First-principles data

In3Se2S [C2/m] / MS0 / calculated largest eigenvalue gap in the neighborhood of the Fermi level: 1.433 eV / calculated gap between the highest occupied and lowest unoccupied levels: 1.433 eV
Li2MgBr4 [Cmmm, orthorhombic], bismuth atom occupying a magnesium lattice site (BiMg), sublattice concentration 1/8 / r²SCAN / calculated largest eigenvalue gap in the neighborhood of the Fermi level: 3.046 eV / calculated gap between the highest occupied and lowest unoccupied levels: 0.823 eV
SnGa4S7 [Pc, monoclinic], phosphorus atom occupying a sulfur lattice site (PS) (site 4 of 7), sublattice concentration 1/14 / LDA / calculated largest eigenvalue gap in the neighborhood of the Fermi level: 1.755 eV / calculated gap between the highest occupied and lowest unoccupied levels: 0.000 eV [experiment: undoped SnGa4S7 (monoclinic, Pc): band gap = 3.1 eV]
In7GaP6Sb2 [Cm, monoclinic], neutral vacancy on the phosphorus sublattice (VP) (site 4 of 4), calculated in a cell of 32 atoms / r²SCAN / calculated largest eigenvalue gap in the neighborhood of the Fermi level: 0.368 eV / calculated gap between the highest occupied and lowest unoccupied levels: 0.000 eV
cubic Lu2Ge2O7, aluminum atom occupying a germanium lattice site (AlGe), sublattice concentration 1/8 / rev-vdW-DF2 / calculated largest eigenvalue gap in the neighborhood of the Fermi level: 3.571 eV / calculated gap between the highest occupied and lowest unoccupied levels: 0.000 eV
Hf2ZrTiSe8 [P3m1], neutral F interstitial, 36-atom cell / HSE06+D3(BJ) / calculated largest eigenvalue gap in the neighborhood of the Fermi level: 0.581 eV / calculated gap between the highest occupied and lowest unoccupied levels: 0.000 eV
CsC [P31m, trigonal] / r²SCANh / calculated largest eigenvalue gap in the neighborhood of the Fermi level: 3.981 eV / calculated gap between the highest occupied and lowest unoccupied levels: 3.981 eV
Fe-langasite Sr3Fe3Si2NbO14 / HISS (remark: not the ground state) / calculated largest eigenvalue gap in the neighborhood of the Fermi level: 4.651 eV / calculated gap between the highest occupied and lowest unoccupied levels: 4.651 eV / largest single-site spin moment (m_max): 4.078 Bohr magnetons [experiment: ordered moment = 3.87 μB (for Fe, 1.8 K, neutron powder diffraction)]
3R-AgInO2, rhodium atom occupying an indium lattice site (RhIn), sublattice concentration 1/7 / HISS / calculated largest eigenvalue gap in the neighborhood of the Fermi level: 2.571 eV / calculated gap between the highest occupied and lowest unoccupied levels: 2.571 eV [experiment: undoped AgInO2 (α, delafossite, R-3m): band gap = 1.92 eV]
GeSi3 [P31m] / GFN1-xTB (tight binding) / calculated largest eigenvalue gap in the neighborhood of the Fermi level: 0.354 eV / calculated gap between the highest occupied and lowest unoccupied levels: 0.354 eV
ScAuO3 [Cmmm, orthorhombic], neutral vacancy on the gold sublattice (VAu) (site 2 of 2), calculated in a cell of 30 atoms / HSE06 / calculated largest eigenvalue gap in the neighborhood of the Fermi level: 2.124 eV / calculated gap between the highest occupied and lowest unoccupied levels: 2.124 eV / total magnetic moment per cell: 1 Bohr magnetons / largest single-site spin moment (m_max): 0.559 Bohr magnetons
Cs2MoF6 [P-3m1], Rb substituting for Cs, 1 in 6 / r²SCAN+D3(BJ) (remark: doubtful: the cells may differ in a second way, such as a distortion that only some of them made, so their differences needn't come from the stated change) / calculated largest eigenvalue gap in the neighborhood of the Fermi level: 3.817 eV / calculated gap between the highest occupied and lowest unoccupied levels: 0.718 eV
Mg2ScTaO6 [R3, rhombohedral], titanium atom occupying a scandium lattice site (TiSc), sublattice concentration 1/4 / HSE06 (remark: doubtful) / calculated largest eigenvalue gap in the neighborhood of the Fermi level: 3.230 eV / calculated gap between the highest occupied and lowest unoccupied levels: 2.462 eV
Na2BaMgP2O8 [P-3], Sb substituting for P, 12.5% Sb / DD-RSH-CAM / calculated largest eigenvalue gap in the neighborhood of the Fermi level: 8.421 eV / calculated gap between the highest occupied and lowest unoccupied levels: 8.421 eV
hexagonal InGaO3, palladium atom occupying an indium lattice site (PdIn), sublattice concentration 1/8 / DD-r²SCANH (remark: doubtful) / calculated largest eigenvalue gap in the neighborhood of the Fermi level: 3.095 eV [experiment: undoped InGaO3 (β-Ga2O3 type, C2/m): band gap = 3.3 eV (approximate)]
In2Al3N5 [R3m, rhombohedral] / HLE16 / calculated largest eigenvalue gap in the neighborhood of the Fermi level: 1.672 eV / calculated gap between the highest occupied and lowest unoccupied levels: 1.672 eV